formula  space group  system  measured  functional  remark  result
4H-carborundum  P63mc, No. 186  -  SiC (24-layer polytype, R3m): volume 10.37 Å³/atom (diffraction)  MACE-MPA-0 (machine-learned potential)  -  volume 10.6 Å³ per atom
intermetallic ScHfZn2  Fm-3m, No. 225  -  -  DFT-PBEsol  -  bulk modulus 104 GPa
titanium vanadium tantalum germanide TiV2Ta3Ge3  Amm2, No. 38  -  -  MACE-MPA-0 (machine-learned potential)  -  shear modulus (Hill average) 93.08 GPa; Young's modulus (Hill average) 240.2 GPa; highest zone-centre vibration of the computed cell 316.6 cm⁻¹; energy of mixing from TiTaGe and VTaGe in the P-62m structure 2.553 meV/atom; Poisson's ratio (Hill average) 0.290; longitudinal speed of sound in a polycrystal 5.396 km/s
lanthanum copper cadmium arsenide LaCuCdAs2  P3m1, No. 156  Mg_Cu defect, on 1 of 6 sublattice sites  -  hybrid DFT (HSE06)  -  substitution energy -0.39 eV
ZrSn2S2Se4  P3m1, No. 156  Pb_Sn defect (next to 3 S and 3 Se), on 1 of 8 sublattice sites  -  DFT (LDA)  -  calculated gap between filled and empty levels 0.041 eV
Mg2BiPO6  Cmcm  Se substituting for O (4-fold site), 1 in 24  -  DFT (r2SCAN)  -  calculated widest gap near the Fermi level 3.118 eV; calculated gap between filled and empty levels 3.118 eV
strontium magnesium rhodium oxide Sr2MgRhO6  I4/m, No. 87  -  -  MACE-MPA-0 (machine-learned potential)  not the ground state; without LO-TO splitting  highest zone-center phonon 660 cm⁻¹
PbSbO2I  Cmcm, No. 63  -  PbSbO2I (alloy, I4/mmm): band gap 2.48 eV (UV/Vis diffuse reflectance)  DFT (LDA)  -  calculated band gap 1.61 eV